## Al2Na2K4As3P (space group P1), As_Al^0, calculated in a cell of 24 atoms
DFT-HSE06 results
calculated largest spacing between adjacent energy levels near the Fermi level: 1.145 eV
calculated electronic gap between occupied and empty levels: 1.145 eV

## niobium dioxide (space group I4_1/a), Bi_Nb, substitution level 1/8
DFT-PBEsol results
calculated largest spacing between adjacent energy levels near the Fermi level: 1.305 eV
calculated electronic gap between occupied and empty levels: 0.000 eV
lab value: NbO2 (distorted rutile, body-centred tetragonal, I41/a): band gap 0.85 eV (film, optical absorption)

## Mg4GeSiO8 (space group P3m1), V_Mg^0 (site 2 of 2), calculated in a cell of 28 atoms
DFT-r2SCAN results
calculated largest spacing between adjacent energy levels near the Fermi level: 3.942 eV
calculated electronic gap between occupied and empty levels: 0.000 eV

## InTlP2S7 (space group C2), Ge_P, 25% Ge doping
LAK results
calculated largest spacing between adjacent energy levels near the Fermi level: 1.243 eV
calculated electronic gap between occupied and empty levels: 1.009 eV

## SnGe2N4 (space group P2_1/m)
PBE0 results
calculated largest spacing between adjacent energy levels near the Fermi level: 3.319 eV
calculated electronic gap between occupied and empty levels: 3.319 eV

## GeSi5 (space group I-4m2)
revPBE results
calculated largest spacing between adjacent energy levels near the Fermi level: 0.634 eV
calculated electronic gap between occupied and empty levels: 0.634 eV

## theta-alumina, V_Al^0 (6-fold site), calculated in a cell of 30 atoms
DFT-PBE results
calculated largest spacing between adjacent energy levels near the Fermi level: 4.779 eV
calculated electronic gap between occupied and empty levels: 0.000 eV
lab value: undoped Al2O3 (θ, C2/m): band gap 7.4 eV

## alpha-quartz SiO2 (space group P3121), N substituting for O, 5.56% N
HSE06@PBE results
calculated largest spacing between adjacent energy levels near the Fermi level: 3.664 eV
calculated electronic gap between occupied and empty levels: 2.882 eV
total spin magnetic moment of the cell: 1 μ_B
maximum site-projected spin moment: 0.284 μ_B
lab value: undoped SiO2 (quartz, P3121): band gap 9.0 eV (approximate)